At the r2SCAN level, the (11-20) surface of AlBN2 (space group R3m) (7.2 Å film) shows an electron affinity (EA) of 2.71 eV. According to LDA, a (0001)-oriented surface of beta-Sn3N4 (3.4 Å film) has a valence band maximum below the vacuum level of 6.38 eV. When Sn3N4 (Fd-3m) is measured, the ionisation energy is 5.9 eV (film). At the PET-OMAD-S (machine-learned potential) level, a (100)-oriented surface of Li2Bi2Se3S (space group Imm2) (8.4 Å film) shows an E_surf of 0.32 J/m². At the PET-OMat-S (machine-learned potential) level, a (11-20)-oriented surface of Cd4As2S (space group P3m1) (11.1 Å film) shows an E_surf of 0.16 J/m². According to PBEsol, ScCu2N2I (space group P-6m2) has an average volume per atom of 14.1 Å3/atom. According to HSE06@PBE, the (11-20) surface of CaBaS2 (space group R-3m) (6.3 Å film) has a valence band maximum below the vacuum level of 4.35 eV. According to r2SCAN, ruthenium incorporated on the cobalt sublattice (Ru_Co) in CsCl-type CoSi (space group Pm-3m) (1 in 16) has a maximum spin magnetic moment on a single atom of 1.005 μB. At the GFN1-xTB (tight binding) level, B6P5N (space group Cm) shows a bulk modulus B_0 of 184 GPa. According to BLYP, arsenic incorporated on the silicon sublattice (As_Si) (next to 4 Si) in SnSi2 (space group I-4m2) (12.5% As) has a calculated HOMO-LUMO gap of 0.000 eV. According to PBE, Li2SiO3 (space group Cmc21) has a calculated minimum vertical band gap of 5.753 eV. At the SevenNet-l3i5 (machine-learned potential) level, Pd2Ni3 (space group C2/m) shows a modulus of rigidity (Hill average) of 54.60 GPa and a Young's modulus E in the Hill approximation of 149.0 GPa. At the PET-OMat-S (machine-learned potential) level, Cd3Zn2S5 (space group Cm) shows an average volume per atom of 23.6 Å3/atom. According to PBE, TaWSi4 (space group C2/m) has a density of states within about 0.2 eV of the Fermi energy of 0.240 states/eV per atom. According to r2SCAN+D3(BJ), a 2D sheet of HfZrS4 (space group C2/m) (2 layers) has a valence band maximum below the vacuum level of 6.72 eV. According to r2SCAN, the neutral oxygen vacancy (Vac_O) (next to 1 Li, 1 Mn and 1 V) in Li2MnFeV2O8 (space group C2/m) (42-atom cell, from the pure elements) (remark: doubtful: it includes the strain energy of another functional's geometry) has an energy of formation of 5.43 eV. At the PBE+D3(BJ)+SOC level, a (001)-oriented surface of face-centered cubic Cd (11.3 Å film) (remark: doubtful) shows a density of states within about 0.2 eV of the Fermi energy of 0.448 states/eV per atom. At the PBE level, Na2Li4CdCl8 (space group I4/mmm) shows an average volume per atom of 21.0 Å3/atom. According to AM05, a (101)-oriented surface of KFe2As2 (space group I4/mmm) (3.6 Å film) (remark: doubtful: it includes the strain energy of another functional's geometry) has an E_surf of 1.03 J/m². According to SevenNet-l3i5+D3(BJ) (machine-learned potential), Bi4SnGe3O14 (space group R-3m) has a Debye temperature from elastic wave velocities of 419.2 K. According to PBE, a (100)-oriented surface of Ga2Te5 (space group I4/m) (11.8 Å film) has an electron affinity (EA) of 4.29 eV. According to PBEsol, diamond cubic Si (space group Fd-3m) has an average volume per atom of 20.4 Å3/atom. As measured, it has a volume of 20.02 Å³/atom (diffraction). According to PBEsol, a (001)-oriented surface of TiO2 (space group Pnma) (13.5 Å film) has an E_surf of 0.79 J/m². In experiments on TiO2 (rutile, P42/mnm), the mean surface energy is 2.2 J/m² (surface enthalpy). According to PBE, HfSnGe3SiN8 (space group Pm) has an average volume per atom of 13.7 Å3/atom. According to LAK, CsRbPtI6 (space group F-43m) has a formation enthalpy of -1.15 eV atom⁻¹. At the r2SCAN level, a (001)-oriented surface of WNbSi4 (space group I41/amd) (16.0 Å film) shows an E_vac − E_F of 4.34 eV. At the RPBE level, a neutral Mn-on-Co antisite in Ti2MnCo (space group Fm-3m) (32-atom cell, from the pure elements) (remark: doubtful: it includes the strain energy of another functional's geometry) shows an energy of formation of 0.28 eV. According to HSE06, cadmium incorporated on the gallium sublattice (Cd_Ga) in InGaN2 (space group I-42d) (1 in 8) (remark: doubtful) has a calculated largest spacing between adjacent energy levels near the Fermi level of 0.587 eV and a net spin magnetization integrated over the cell of 1 μB. Measurements on In0.5Ga0.5N (alloy, wurtzite, P63mc) find a band gap of 1.75 eV (film, 295 K, optical absorption). At the PBEsol level, N substituting for O (site 3 of 4) in Sn3GeO8 (space group Pmmm) (1 in 16) shows a calculated largest spacing between adjacent energy levels near the Fermi level of 0.530 eV and a calculated HOMO-LUMO gap of 0.530 eV. According to PBEsol, a (110)-oriented surface of galena (PbS) (space group Fm-3m) (10.6 Å film) has an E_surf of 0.59 J/m². At the MACE-MPA-0+D3(BJ) (machine-learned potential) level, a 2D sheet of delta-GaSe (space group P63mc) (3 layers) shows an energy of cleavage of 0.34 J/m². According to PBE, the (10-10) surface of hcp Ru (space group P63/mmc) (11.8 Å film) has a calculated energy band gap of 0.00 eV. Measurements on bulk Ru (hexagonal, P63/mmc) find a band gap of 0 eV (a metal, no gap). According to SevenNet-l3i5+D3(BJ) (machine-learned potential), a neutral In-on-Te antisite (next to 3 Ga) in In3GaTe2Se2 (space group P3m1) (32-atom cell, from the pure elements) has an energy of formation of 1.48 eV.